Computed values

[DFT (PBEsol)] Hf2Ru [P4/mmm, no. 123] (remark: without LO-TO splitting): highest zone-center phonon frequency = 203 cm-1
[PET-OMAD-S (machine-learned potential)] Ge9Si5 [R3m]: lowest optical phonon at the zone centre (negative if imaginary) = 38.55 cm⁻¹, mean lattice thermal conductivity at 300 K = 33.55 W/(m K), lattice thermal conductivity across the c axis at 300 K = 38.24 W/(m K), lattice thermal conductivity along the c axis at 300 K = 24.16 W/(m K), mean lattice thermal conductivity at 300 K with a single isotope of each element = 38.21 W/(m K)
[DFT (PBEsol)] Li2MgGeSeS3 [P1, no. 1]: mean electronic relative permittivity = 4.793, long-wavelength refractive index (mean over directions) = 2.189
[r2SCAN meta-GGA] CrCo3Ni [Cm] (remark: doubtful): computed band gap = 0.00 eV
[GW (G0W0@r²SCAN)] Ba2BiNbO6 [C2/m, no. 12], +0.8% [001] uniaxial strain: computed smallest direct gap = 3.000 eV; vs lab value: Ba2BiNbO6 (double perovskite, R-3): smallest direct gap = 3.24 eV (film, UV-vis transmission and reflection)
[PET-MAD-S 1.6 (machine-learned potential)] CdGeAsP [I2_12_12_1, no. 24]: highest zone-centre vibration of the computed cell = 351.1 cm⁻¹, energy of mixing from CdGeP2 and CdGeAs2 in the I-42d structure = 4.712 meV/atom
[r²SCAN+rVV10] Pt2Ge [P6_3/mmc, no. 194], fixed Ni2Ge cell: computed band gap = 0.00 eV
[r2SCAN meta-GGA] LaPtSi [Fdd2, no. 43]: density of states within about 0.4 eV of the Fermi level = 0.614 states/eV per atom, highest zone-centre vibration of the computed cell = 325.7 cm⁻¹